DFT results

When RbAlTe2 (C2/c) is calculated with LDA (VWN), the calculated band gap is 1.84 eV.
We ran RS-DDH on Sr2LaNbO6 (R-3) and found that its calculated smallest direct gap is 5.660 eV.
When InSrGeH (P3m1) is calculated with SevenNet-0 (machine-learned potential), the lowest optical phonon at the zone centre (negative if imaginary) is 69.44 cm⁻¹.
When SnPbAg2Cl6 (R3) is calculated with hybrid DFT (HSE06), the energy of formation is -0.90 eV/atom.
We ran hybrid DFT (HSE06) on CuBaAs (P-6m2) and found that its energy of formation is -0.92 eV/atom.
When MgZnTe2 (P-4m2) (-2.4% uniaxial strain along [001]) is calculated with DFT (r2SCAN), the energy relative to the unstrained cell is 1.971 meV/atom and the uniaxial stress, positive in tension is -0.786 GPa.
We ran HISS on ZnCu2GeTe3S (Cm) and found that its mean electron mass is 0.22 m_e.
When SnGe3Si8 (P3m1) is calculated with DFT (PBEsol), the calculated band gap is 0.00 eV.
We ran r2SCAN+D3(BJ) on PtNO2F6 (Cmmm) (at 6 GPa) and found that its net moment is 0.10 μB/atom.
We ran EAM (force field) on Cu4PtTi (F-43m) and found that its bulk modulus is 166 GPa.
When Mn3Al2Hf (P4/mmm) is calculated with TASK, the density of states within about 0.2 eV of the Fermi level is 0.552 states/eV per atom, the spin polarisation near the Fermi level is -39.78 % and the largest spin moment on one atom is 3.700 μB.
When Ca4Bi2O (I4/mmm) (+4.5% shear strain between [001] and [110]) is calculated with hybrid DFT (HSE06), the calculated smallest direct gap is 1.746 eV, the energy relative to the unstrained cell is 4.630 meV/atom and the shear stress is 1.248 GPa.
When Mo2Ru3Ni (P-6m2) (+6.75% shear strain between [11-20] and [1-100]) is calculated with DFT (PBEsol), the net moment is 0.00 μB/atom.
When NiAs-type AlP (P63/mmc) is calculated with hybrid DFT (HSE06), the volume is 15.9 Å³/atom.
When GaAgGeSe4 (I-4) is calculated with PET-OMat-S (machine-learned potential), the elastic constant C44 is 23.92 GPa, the Poisson's ratio (Hill average) is 0.259, the longitudinal speed of sound in a polycrystal is 3.214 km/s, the transverse speed of sound in a polycrystal is 1.834 km/s and the elastic Debye temperature is 203.7 K.
When AlCuPd2 (P4/mmm) is calculated with TM, the density of states within about 0.2 eV of the Fermi level is 0.190 states/eV per atom and the mean Fermi velocity is 7.068 10⁵ m/s.
When ordered In0.5Al0.5P (R3m) ((11-20) in-plane biaxial strain of +2%) is calculated with evGW0@r2SCAN, the calculated band gap is 1.92 eV. As measured, In0.5Al0.5P (zincblende random alloy, F-43m) has a smallest direct gap of 2.6 eV (film, low-temperature optical absorption).
We ran HISS on barium dioxide (BaO2) (Immm) and found that its volume is 18.1 Å³/atom. Experimentally, BaO2 (I4/mmm) has a volume of 16.33 Å³/atom (diffraction).
When Hg2Ca3P4 (C2/m) (with the lattice vectors of Ca3Zn2P4) is calculated with DFT (r2SCAN) (remark: doubtful: differences from other cells or methods may come from unequal k-meshes, smearings or other settings), the lowest optical phonon at the zone centre (negative if imaginary) is 59.60 cm⁻¹.
When barium monoferrite (Fe2BaS4) is calculated with TASK, the net moment is 0.00 μB/atom.
We ran WC on ordered Zr0.5Ti2.5GaN (Amm2) and found that its density of states within about 0.2 eV of the Fermi level is 0.616 states/eV per atom.
When FrAu3S2 (C2/m) is calculated with DFT (PBEsol), the highest zone-centre vibration of the computed cell is 340.2 cm⁻¹.
We ran Stillinger-Weber (force field) on Hg5SeTe4 (R3m) and found that its bulk modulus is 44 GPa.
When Mg2Ge2P3Sb (C2) is calculated with PET-OMat-S+D3(BJ) (machine-learned potential), the shear modulus (Hill average) is 26.78 GPa, the Young's modulus (Hill average) is 70.00 GPa, the Poisson's ratio (Hill average) is 0.307, the longitudinal speed of sound in a polycrystal is 5.183 km/s, the transverse speed of sound in a polycrystal is 2.735 km/s and the elastic Debye temperature is 317.0 K.